DFT results

[r²SCAN] MgSc5Se6 (space group C2/m): volume = 20.4 Å³ per atom
[r²SCAN] MnZn3 (space group P6_3/mmc, No. 194): volume = 13.9 Å³ per atom; vs expt.: MnZn3 (Pm-3m): volume = 14.38 Å³/atom (diffraction)
[r²SCAN] La2Y2Pb2C (space group I4/mmm, No. 139): volume = 28.9 Å³ per atom
[r²SCAN] Y3AgSnSe7 (space group P63): volume = 24.8 Å³ per atom
[r2SCAN+rVV10] VWSe2S2 (space group P-6m2, No. 187): volume = 19.2 Å³ per atom
[r²SCAN] TbPdIn (space group P-62m): volume = 21.8 Å³ per atom
[r²SCAN] Ba2Sr2Au3 (space group I2_13, No. 199): volume = 34.2 Å³ per atom
[r2SCAN+rVV10] PuS3 (space group P21/m): volume = 23.5 Å³ per atom
[r²SCAN] MnZn2 (space group I4_1/amd, No. 141): volume = 13.9 Å³ per atom
[r2SCAN+rVV10] CeHoH2I4 (space group P-6m2, No. 187): volume = 27.5 Å³ per atom
[r²SCAN] Sc2Pd9Ag (space group P4/mmm, No. 123): volume = 15.6 Å³ per atom
[r²SCAN] SrPd2P4 (space group Fddd, No. 70): volume = 18.9 Å³ per atom
[r²SCAN] SrSc4Au5 (space group P4/mmm, No. 123): volume = 20.7 Å³ per atom
[r2SCAN+U] Ca5Cu2Rh2O12 (space group P1, No. 1): volume = 12.6 Å³ per atom
[r²SCAN] Cu3Si (space group C2/m, No. 12): volume = 11.7 Å³ per atom
[r²SCAN] MgCdIn4S8 (space group R3m, No. 160): volume = 22.8 Å³ per atom